Simulation summary

Mn3TeO6 (R-3), -0.75% biaxial strain in the (11-20) plane
functional: DFT-r2SCAN
remark: not the ground state
largest local spin magnetic moment μ$_{spin}$: 4.538 Bohr magnetons
ΔE vs. the undeformed cell: 1.048 meV atom⁻¹
average in-plane normal stress (+ tensile, − compressive): -1.619 GPa

monoclinic Cd1 Mn1 Se2 (C2/m), biaxially strained by +1% in the (010) plane
functional: DFT-PBEsol
largest local spin magnetic moment μ$_{spin}$: 4.149 Bohr magnetons
ΔE vs. the undeformed cell: 1.339 meV atom⁻¹
average in-plane normal stress (+ tensile, − compressive): 1.131 GPa

Li2NbOsO6 (R-3)
functional: DFT-PBEsol
remark: doubtful
largest local spin magnetic moment μ$_{spin}$: 1.198 Bohr magnetons

trirutile Ta$_{2}$CrO$_{6}$ (P4$_{2}$/mnm)
functional: PBE+U
largest local spin magnetic moment μ$_{spin}$: 3.690 Bohr magnetons

hexagonal Fe4 O7 Rb1 Sb1 (P6$_{3}$mc)
functional: PBE+U
largest local spin magnetic moment μ$_{spin}$: 3.740 Bohr magnetons

rhombohedral Mg1 Ni1 O6 Ti2 (R3)
functional: DFT-PBEsol
largest local spin magnetic moment μ$_{spin}$: 1.488 Bohr magnetons

O3-NaRuO$_{2}$, uniaxially strained by -4.5% along [0001], zero transverse strain
functional: DFT-PBE
largest local spin magnetic moment μ$_{spin}$: 0.828 Bohr magnetons
ΔE vs. the undeformed cell: 13.36 meV atom⁻¹
uniaxial stress (+ tensile, − compressive): -8.277 GPa

cubic Sr$_{2}$NiWO$_{6}$
functional: SCAN
largest local spin magnetic moment μ$_{spin}$: 1.687 Bohr magnetons
experiment: Sr2NiWO6 (tetragonal B-site ordered double perovskite, I4/m): ordered moment = 1.9 μB (for Ni, 1.5 K, neutron powder diffraction)

tetragonal La2 Mn2 O3 Se2 (I4/mmm), ferromagnetic configuration
functional: HSEsol
largest local spin magnetic moment μ$_{spin}$: 4.492 Bohr magnetons
experiment: La2 Mn2 O3 Se2 (tetragonal layered, I4/mmm): ordered moment = 4.5 μB (for Mn, neutron powder diffraction)

monoclinic Ag1 Cr1 O4 Pd2 (C2/c)
functional: DFT-r2SCAN
largest local spin magnetic moment μ$_{spin}$: 1.540 Bohr magnetons

CdMnTe2 (Cm), +0.75% biaxial strain in the (001) plane
functional: DFT-PBEsol
largest local spin magnetic moment μ$_{spin}$: 4.128 Bohr magnetons
ΔE vs. the undeformed cell: 0.698 meV atom⁻¹
average in-plane normal stress (+ tensile, − compressive): 0.491 GPa

cubic Ni4 O8 Si1 Ti1 (F$\bar{4}$3m), +1.6% uniaxial strain parallel to [001]
functional: DFT-PBEsol
largest local spin magnetic moment μ$_{spin}$: 1.514 Bohr magnetons
ΔE vs. the undeformed cell: 1.528 meV atom⁻¹
uniaxial stress (+ tensile, − compressive): 3.161 GPa